DFT results

an optimally tuned hybrid gives alpha-Al2O3 (R-3c) (on the r2SCAN structure) a calculated E_gap of 9.85 eV. Experimentally, it has a band gap of 8.7 eV (α, single crystal).

OFR2 predicts that Nb5Ga3 (I4/mcm, No. 140) has a cell parameter a of 10.264 Å and a c of 5.042 Å. In the lab, Nb5Ga3 (I4/mcm) shows a = 10.301, c = 5.06 Å (diffraction).

HSEsol gives scacchite (manganese(II) chloride) a calculated Eg (direct) of 5.05 eV.

vdW-DF2 predicts that Heusler Mn2VAl (Fm-3m, No. 225) has a net magnetic moment μ of 0.50 μ_B/atom. In experiments on Mn2VAl (Fm-3m), the saturation moment per atom is 0.475 μB (4.2 K, magnetisation).

r2SCANh predicts that rock-salt sodium fluoride has a cell parameter a of 4.582 Å. In the lab, NaF (Fm-3m) shows a = 4.614 Å (halite type).

PET-OMATPES (a learned potential that was trained on r2SCAN), at its own relaxed structure and not DFT's gives lithium borohydride (Pnma, No. 62) a formation energy of -0.38 eV per atom. Experimentally, it has a formation enthalpy of -45.6 kcal/mol, or -0.33 eV/atom (298 K).

vdW-DF2 predicts that L12 ScRh3 has a mean atomic volume of 16.4 Å³/atom. In experiments on it, the volume is 14.81 Å³/atom (diffraction).

LAK predicts that Ti3AlC2 (P63/mmc) (remark: the same as without the splitting, since it is a metal in LAK) has a highest phonon frequency as q → 0 including the nonanalytic term of 672 cm-1.

PBE+D3 predicts that NaCaB5O6(OH)6·5H2O (P-1) has a cell parameter a of 6.609 Å, a unit-cell parameter b of 8.710 Å, a c of 12.772 Å, a lattice angle α of 104.96 deg, a ∠(a, c) of 90.59 deg and an angle between the a and b axes of 108.39 deg.

revPBE gives Tl2S (R3) a formation energy of -0.38 eV per atom. When Tl2S (anti-CdI2 type) is measured, the formation enthalpy is -97 kJ/mol.

r2SCANh predicts that LuPd3 (Pm-3m, No. 221) has a cell parameter a of 4.046 Å. When it is measured, a = 4.029 Å (diffraction).

HSE06 gives zinc oxide a Debye characteristic temperature of 422 K. When it is measured, the Debye temperature is 416 K (wurtzite, calorimetric, low-temperature limit).